Calculated properties

| compound | symmetry | system | functional | remark | average volume per atom [Å³/atom] | observed |
|---|---|---|---|---|---|---|
| SnSeTe | P-3m1 | - | r²SCAN+D3(BJ) | - | 28 | - |
| nickel vanadium germanide Ni$_{4}$V$_{2}$Ge$_{5}$ | Ibam, no. 72 | +1% uniaxial strain along [100] | DFT-PBEsol | - | 13 | - |
| lanthanum cobalt platinum silicide LaCoPtSi$_{2}$ | P4/nmm, no. 129 | no spin | DFT (r2SCAN) | - | 17 | - |
| ZrAg6Al | P4/mmm | - | MACE-MPA-0 (machine-learned potential) | - | 18 | - |
| ytterbium scandium rhodium telluride YbScRh$_{2}$Te$_{2}$ | P$\bar{4}$m2, no. 115 | -0.5% biaxial strain in the (001) plane | r²SCAN-L | - | 22 | - |
| Ta$_{2}$NbAl$_{5}$ intermetallic | I4/mmm, no. 139 | - | DFT-PBEsol | - | 16 | - |
| Mg3ZnPb2S4Se2 | P1 | -0.75% biaxial strain in the (001) plane | DFT (r2SCAN) | - | 26 | - |
| Sc$_{5}$PSe$_{4}$ | I4/m, no. 87 | -0.8% uniaxial strain along [100] | DFT-PBEsol | - | 19 | - |
| Al$_{2}$Ga$_{2}$BP$_{5}$ | R3m, no. 160 | R3m order with 43% unlike pairs | hybrid DFT (HSE06) | - | 19 | - |
| CoAl$_{8}$ intermetallic | I4/mmm, no. 139 | - | DFT-PBEsol | - | 15 | - |
| nickel germanide Ni$_{3}$Ge | P6$_{3}$/mmc, no. 194 | - | r²SCAN+rVV10 | - | 11 | - |
| Au$_{2}$AgSn intermetallic | R3m, no. 160 | - | SevenNet-0 (machine-learned potential) | - | 22 | - |
| molybdenum nitride Mo$_{4}$N$_{3}$ | C2/m, no. 12 | - | DFT (r2SCAN) | - | 11 | - |
| C$_{6}$H$_{4}$ClNO | P2$_{1}$, no. 4 | - | r²SCAN+D3(BJ) | - | 12 | - |
| Sn$_{2}$GeSiN$_{4}$ | I$\bar{4}$, no. 82 | - | PET-OMAD-S (machine-learned potential) | - | 14 | - |
| Cd$_{4}$Zn$_{4}$Se$_{7}$Te | Pmm2, no. 25 | - | DFT (r2SCAN) | - | 26 | - |
| Mg$_{6}$RhPt$_{5}$ intermetallic | Cmmm, no. 65 | -4.5% uniaxial strain along [010] | BEEF-vdW | - | 16 | - |
| Ru$_{2}$P$_{2}$SeS | P$\bar{1}$, no. 2 | P-1 order with 64% unlike pairs | hybrid DFT (HSE06) | - | 15 | - |
| KZn2F5 | Immm | - | DFT (r2SCAN) | - | 12 | - |
| wurtzite InSb | P63mc | -2.4% uniaxial strain along [0001] | MS-PBEl | - | 35 | unstrained InSb (F-43m): volume = 34.12 Å³/atom (diffraction) |
| hafnium cobalt nickel silicide Hf$_{2}$Co$_{3}$NiSi$_{4}$ | C222, no. 21 | - | HISS | - | 13 | - |
| Sr4PBiSe | I4mm | - | hybrid DFT (HSE06) | - | 37 | - |
| Na2ScTiO4 | P2/m | +2.4% biaxial strain in the (001) plane | DFT-PBEsol | - | 11 | - |
| Ga2ScB2N5 | R3m | - | DFT (r2SCAN) | - | 10 | - |
| ordered Hf$_{0.25}$Ti$_{0.75}$Se$_{2}$ | C2/m, no. 12 | +1.5% biaxial strain in the (001) plane | GFN1-xTB (tight binding) | doubtful: it relaxed to a cell whose proportions differ from the given one's by over 8% | 21 | - |
| VMoNi$_{8}$ intermetallic | P4/m, no. 83 | -0.8% uniaxial strain along [100] | PET-OMat-S (machine-learned potential) | - | 11 | - |
| CuGa4MnSe8 | R3m | +1.5% biaxial strain in the (0001) plane | DFT-PBEsol | - | 21 | - |
| cesium lead telluride Cs$_{2}$PbTe$_{2}$ | Ibam, no. 72 | - | DFT-PBEsol | - | 49 | - |
| BaCa5O6 | C2/m | +3% biaxial strain in the (001) plane | DFT (r2SCAN) | - | 16 | - |
| AlGa$_{4}$NP$_{4}$ | R3m, no. 160 | -3% biaxial strain in the (0001) plane | DFT (LDA) | - | 17 | - |
| BaCu$_{2}$SnS$_{4}$ (CBTS) | I222, no. 23 | at 2 GPa | DFT-PBEsol | - | 22 | - |
| high-pressure orthorhombic iron tetraphosphide | - | - | r²SCAN+rVV10 | - | 14 | volume = 14.13 Å³/atom (diffraction) |